Simulation summary

With DFT-PBEsol, we obtain for CaCuF$_{4}$ (space group I4/mcm, #140) an electron effective mass m* of 2.60 m_e.
With RPBE, we obtain for ordered Ba$_{0.5}$Sr$_{0.5}$HfO$_{3}$ (space group P4/mmm, #123) (-1.6% biaxial strain in the (110) plane) an electron effective mass m* of 0.49 m_e.
Calculations on TiSiC$_{2}$ (space group P6$_{3}$mc, #186) (+3% biaxial strain in the (0001) plane) with RPBE yield an electron effective mass m* of 0.45 m_e.
With GLLB-SC, we obtain for B12GeC2 (space group Cm) (+2.4% uniaxial strain along [001], other dimensions held) (remark: doubtful) an electron effective mass m* of 0.41 m_e.
With DFT (LDA), we obtain for ScGaN2 (space group R-3m) an electron effective mass m* of 0.49 m_e.
With DFT-PBEsol, we obtain for ordered Ge$_{1.5}$Si$_{1.5}$N$_{4}$ (space group C2, #5) (on the lattice of Zr3Si3N8) an electron effective mass m* of 0.24 m_e.
Calculations on ZrGeO$_{4}$ (space group Cmmm, #65) with DFT-PBE yield an electron effective mass m* of 0.36 m_e.
With DFT-PBE, we obtain for ScTaO$_{4}$ (space group Pmn2$_{1}$, #31) an electron effective mass m* of 0.90 m_e.
Calculations on MgZn5O6 (space group R3) with AM05+U yield an electron effective mass m* of 0.22 m_e.
With DFT (LDA), we obtain for In$_{2}$CdS$_{4}$ (space group Fd$\bar{3}$m, #227) an electron effective mass m* of 0.11 m_e. When In2CdS4 (Fd-3m) is measured, the electron mass is 0.19 m_e (single crystal, density-of-states mass from Seebeck and Hall measurements).
Calculations on In$_{2}$O$_{3}$ (space group C2/m, #12) (+1% biaxial strain in the (100) plane) with DFT-PBEsol yield an electron effective mass m* of 0.15 m_e. As measured, unstrained In2O3 (cubic, Ia-3) has an electron mass of 0.3 m_e.
Calculations on Ba2ScTaO6 (space group Amm2) with DFT-PBEsol yield an electron effective mass m* of 0.73 m_e.